According to DFT-LDA, rhombohedral Bi [R-3m] has a volume per atom of 33.8 Å^3/atom. As measured, Bi (R-3m) has a volume of 35.39 Å³/atom (diffraction).
According to r2SCAN+D3(BJ), InLiSe2 [No. 115] has a volume per atom of 25.6 Å^3/atom.
At the r2SCAN50 level, ZnYCsSe3 [No. 63] shows a volume per atom of 30.3 Å^3/atom. Experimentally, ZnYCsSe3 (Cmcm) has a volume of 29.82 Å³/atom (153 K, diffraction).
At the r²SCAN level, Ni4Pt2CoFe [No. 21] shows a volume per atom of 12.1 Å^3/atom.
According to revTPSS, BaGe2Te3 [P-3m1] has a volume per atom of 30.6 Å^3/atom.
At the HISS+SOC level, In5RhLa [No. 123] shows a volume per atom of 23.8 Å^3/atom.
At the rVV10 level, Zr3S4Te2 [No. 164] (biaxially strained by +0.5% in the (0001) plane) shows a volume per atom of 26.0 Å^3/atom.
According to r²SCAN, TaHfN [No. 156] has a volume per atom of 14.3 Å^3/atom.